Computed values

Calculations on orthorhombic Zr3PtC [Cmcm, orthorhombic] with r2SCAN+rVV10 yield a bulk modulus of 168 GPa. Calculations on BaRu2Ge2 [I4/mmm] with r2SCAN yield a bulk modulus of 65 GPa. With r2SCAN+rVV10, we obtain for cubic V2MoRu [Fm-3m, cubic] a bulk modulus of 265 GPa. With r2SCAN, we obtain for cubic AcB6 [Pm-3m, cubic] a bulk modulus of 179 GPa. Calculations on triclinic Hg2CdO2(SO4) [P-1, triclinic] with r2SCAN+rVV10 yield a bulk modulus of 70 GPa. With r2SCAN, we obtain for hexagonal ScZn2 [P6_3/mmc, hexagonal] a bulk modulus of 92 GPa. As measured, LaAgSb2 (P4/nmm) has a bulk modulus of 74 GPa (powder, synchrotron XRD in a diamond anvil cell). With r2SCAN, we obtain for LaAgSb2 [P4/nmm] a bulk modulus of 65 GPa. Calculations on SrCa7Zr12O32 [Cm] with r2SCAN yield a bulk modulus of 121 GPa. With r2SCAN, we obtain for rhombohedral SrSn3 [R-3m, rhombohedral] a bulk modulus of 29 GPa. With r2SCAN+rVV10, we obtain for monoclinic LiSr2ReN4 [P2_1/m, monoclinic] a bulk modulus of 87 GPa. Calculations on Pr4RuHg [F-43m] with r2SCAN+rVV10 yield a bulk modulus of 60 GPa. With PBEsol, we obtain for Y2Ir2O7 [Fd-3m] a bulk modulus of 217 GPa.